* AgAlSSe in #9: DFT (LDA) theoretical minimum vertical band gap 1.611 eV
* TiS<sub>2</sub> in #137, P = 4 GPa: DFT (LDA) total density of states (TDOS) at E<sub>F</sub> 0.042 states/eV per atom
* 2H-WSe<sub>2</sub> in #194, -4.5% (0001) biaxial strain, out-of-plane dimension fixed: GFN1-xTB (tight binding) theoretical electronic band gap 0.78 eV [lab value: unstrained WSe2 (layer-type, P63/mmc): band gap = 1.2 eV]
* BAl<sub>3</sub>P<sub>2</sub>As<sub>2</sub> in #25: DFT-PBE (remark: doubtful) total (electronic + ionic) dielectric constant 11.7
* La5YO9 in Cm, -3.6% biaxial strain in the (010) plane, other dimensions held: DFT-PBEsol average electron effective mass 1.41 m0
* Chevrel phase Mo<sub>6</sub>LiS<sub>8</sub>: DFT-PBE V/N 18.4 Å³ per atom
* HfSi5C4Ge2 in Pmm2: GFN1-xTB (tight binding) minimum optical phonon frequency ω<sub>min</sub> at the Γ point (imaginary modes negative) 56.35 cm⁻¹
* Fe<sub>4</sub>CdB<sub>4</sub>Pb in #65, P = 4 GPa: DFT-PBE theoretical electronic band gap 0.00 eV
* W3MoS8 in Imm2: GFN1-xTB (tight binding) theoretical minimum vertical band gap 1.601 eV [lab value: Mo0.25W0.75S2 (alloy, P63/mmc): optical gap = 1.9 eV (1 layer, reflectance contrast at room temperature)]
* LaBi<sub>2</sub>O<sub>4</sub>Cl in #123, +2.25% [110]/[001] shear strain: DFT (r2SCAN) (remark: without LO-TO splitting) highest phonon wavenumber at q = 0 (without LO–TO splitting) 517 cm⁻¹
* LaScO<sub>3</sub> in #12, (100) plane strained biaxially by -1.5%: DFT-PBEsol average electron effective mass 0.99 m0
* In in #221: DFT-PBE V/N 28.8 Å³ per atom [lab value: In (I4/mmm): volume = 26.14 Å³/atom (diffraction)]
* Ba<sub>2</sub>TiTaO<sub>6</sub> in #123, (001) plane strained biaxially by -1.5%: MACE-MPA-0 (machine-learned potential) V/N 13.6 Å³ per atom
* CuSe<sub>3</sub> in #123: PET-OMAD-S (machine-learned potential) bulk modulus B<sub>0</sub> 35 GPa
* Pb<sub>2</sub>SSe in #123: DFT-PBE enthalpy of formation -0.54 eV per atom
* orthorhombic MgSiN2 in Pna21, on the lattice of MnSiN2: mBJ theoretical minimum vertical band gap 6.003 eV [lab value: MgSiN2 (Pna21): smallest direct gap = 6.35 eV (film, optical transmittance)]
* Sn<sub>5</sub>Ge<sub>4</sub>Si in #8: DFT (LDA) speed of sound (shear waves, polycrystal) 2.590 km s⁻¹, Debye temperature (elastic) 285.5 K
* SrCaFeTaO6 in F-43m: SCAN net spin moment 0.50 μ_B/atom
* WMoCo<sub>6</sub> in #187, -2% strain applied along the [0001] axis: DFT-PBE unit-cell parameter a 5.128 Å, cell length c 4.005 Å, ρ 11.53 g/cm3, average nearest-neighbor distance 2.478 Å, shortest bond length from Mo to its first coordination sphere 2.513 Å, maximum distance from Mo to its first-shell neighbors 2.565 Å
* CuBiBr<sub>2</sub>I<sub>2</sub> in #10, P = 3 GPa: vdW-DF-C09 average electron effective mass 0.38 m0
* Ge<sub>3</sub>C in #187: DFT-PBE (remark: without LO-TO splitting) highest phonon wavenumber at q = 0 (without LO–TO splitting) 769 cm⁻¹
* ScIn<sub>2</sub>AlN<sub>4</sub> in #69: DFT-PBEsol (remark: doubtful: it includes the strain energy of another functional's geometry) ΔE vs. Pmmm order -32.27 meV per atom
* V<sub>6</sub>CN<sub>5</sub> in #10: PET-MAD-S 1.6 (machine-learned potential) enthalpy of formation -1.10 eV per atom
* HgGeO3 in R32, no. 155: DFT-PBE enthalpy of formation -0.91 eV per atom